First-principles data

At the DFT-PBE level, BeH(BH4) (P21) shows a ΔH_f of -0.07 eV/atom.
According to r²SCAN+rVV10, triclinic Sr₄OsO₆Cl (P1̄, triclinic) has a ΔH_f of -2.45 eV/atom.
At the DFT-PBE level, tetragonal strontium copper tungsten oxide Sr₂CuWO₆ (I4/m, tetragonal) shows a D_calc of 6.73 g/cm³, an E_hull (compound itself excluded from the hull) of 57 meV/atom and an E_coh per atom of 5.63 eV/atom.
According to DFT-r2SCAN, orthorhombic Yb-Ga compound Yb₂Ga (Pnma, orthorhombic) has a D_calc of 8.88 g/cm³, an E_hull (compound itself excluded from the hull) of -22 meV/atom, an E_coh per atom of 2.78 eV/atom and an electronic density of states at the Fermi level N(E_F) of 1.62 per eV per atom.
According to DFT-r2SCAN, CsPb2BiO6 (C2/m) has a ΔH_f of -1.13 eV/atom.
At the DFT-r2SCAN level, hexagonal Hf-Mn compound HfMn₂ (P6₃/mmc, hexagonal) shows a magnetic moment per atom of 0.00 μ_B/atom.
At the r²SCAN+rVV10 level, orthorhombic Mn-Ni-Be compound Mn₂NiBe (Pmma, orthorhombic) shows a volume per atom of 11.6 Å3/atom.
According to DFT-PBE, hexagonal CaLa₃Sb₂Te₃ (P6₃/mcm, hexagonal) has a magnetic moment per atom of 0.00 μ_B/atom.
According to DFT-r2SCAN, orthorhombic Y-Pt-Al compound YPt₄Al (Pmma, orthorhombic) has a volume per atom of 17.5 Å3/atom.
According to DFT-PBE, Mn3SbN (Pm-3m) has a largest site-resolved magnetic moment of 2.51 μB, a magnetization of 0.49 T, a modulus of the electron spin polarization P(E_F) of 8 % and an energy of the lowest non-ferromagnetic order relative to the ferromagnetic state of -166 meV per magnetic atom. When Mn3SbN (T1 tetragonal (c/a > 1), P4/mmm) is measured, the ordered moment is 4.3 μB (for Mn, Mn(I,II) sites, total moment, neutron diffraction).
At the DFT-r2SCAN level, monoclinic Sn (P2/m, monoclinic) shows a ΔH_f of 0.07 eV/atom. Experimentally, Sn (grey, Fd-3m) has a formation enthalpy of -2.1 kJ/mol (relative to white Sn).
At the DFT-PBE level, cubic W (Pm3̄n, cubic) shows a G-modulus of 137 GPa and an E of 356 GPa. In the lab, W (Im-3m) shows a shear modulus of 160 GPa (isotropic-solid value). In the lab, W (bcc, Im-3m) shows a Young's modulus of 410 GPa (293 K).
At the r²SCAN+D4 level, TaN2H (Pnma) shows a magnetic moment per atom of 0.00 μ_B/atom.
At the DFT-r2SCAN level, Li3P7 (R3c) shows a ΔH_f of -0.39 eV/atom.
According to r²SCAN+U, BaCr2O4 (Fd-3m) has a largest site-resolved magnetic moment of 2.54 μB, a magnetization of 0.75 T and an energy of the lowest non-ferromagnetic order relative to the ferromagnetic state of 11 meV per magnetic atom.
At the DFT-r2SCAN level, orthorhombic V₃NF₅ (Pmn2₁, orthorhombic) shows a theoretical smallest valence-to-conduction band separation at the same k-point of 0.87 eV.
At the DFT-r2SCAN level, orthorhombic cesium cadmium oxide Cs₂CdO₂ (Pbcn, orthorhombic) shows a ΔH_f of -1.23 eV/atom.
According to r²SCAN+rVV10, Cs3Ba2SbBr4 (R-3m) has a magnetic moment per atom of 0.00 μ_B/atom.
According to r²SCAN+rVV10, cubic barium indium oxide Ba₃InO (Pm3̄m, cubic) has a ΔH_f of -1.44 eV/atom.
According to DFT-PBE, ReO3-type AlF₃ has a D_calc of 2.89 g/cm³, an E_hull (compound itself excluded from the hull) of 2 meV/atom and an E_coh per atom of 5.25 eV/atom. Experiment gives AlF3 (R-3c) a density of 3.07 g/cm³ (288 to 298 K) and a cohesive energy of 510 kcal/mol, or 5.53 eV per atom (298 K).
According to DFT-r2SCAN, orthorhombic manganese cobalt aluminum boride MnCoAlB₂ (Cmcm, orthorhombic) has a volume per atom of 9.2 Å3/atom.
According to DFT-r2SCAN, MgPdAg (P-3m1) has a ΔH_f of -0.40 eV/atom.
At the r²SCAN+U level, ZnFeF4 (Cmmm) shows a theoretical smallest valence-to-conduction band separation at the same k-point of 2.47 eV.
According to r²SCAN+U, rhombohedral NiTi(BO₃)₂ (R3̄, rhombohedral) has a magnetic moment per atom of 0.00 μ_B/atom.
According to DFT-r2SCAN, monoclinic scandium zirconium silicide ScZrSi₂ (P2₁/m, monoclinic) has a volume per atom of 17.8 Å3/atom.
At the DFT-PBE level, chalcopyrite TlCuS₂ (I4̄2d, tetragonal) shows a volume per atom of 23.1 Å3/atom. In experiments on it, the volume is 21.87 Å³/atom (diffraction).
At the DFT-PBE level, monoclinic TlBS₃ (P2₁/c, monoclinic) shows a volume per atom of 23.4 Å3/atom. When it is measured, the volume is 21.44 Å³/atom (diffraction).
At the r²SCAN+U, with Ce³⁺ and U = 5 eV level, trigonal Ce₂SbH₃ (P3̄m1, trigonal) (U: 5, valence: 3) shows a r2SCAN+U band gap including 4f electrons of 0.74 eV.
At the r²SCAN+rVV10 level, monoclinic K₂Ti₆O₁₂S (C2/m, monoclinic) shows a G-modulus of 48 GPa and an E of 126 GPa.
At the DFT-r2SCAN level, tetragonal Mn-Os-Ir compound Mn₆OsIr₆ (I4mm, tetragonal) shows a magnetic moment per atom of 0.00 μ_B/atom.
At the r²SCAN+rVV10 level, tetragonal Na₂CdGeSe₄ (I4̄, tetragonal) shows a volume per atom of 27.7 Å3/atom.
At the DFT-HSE06 level, orthorhombic NbI₂BrCl (Pmmm, orthorhombic) shows a theoretical smallest valence-to-conduction band separation at the same k-point of 0.77 eV.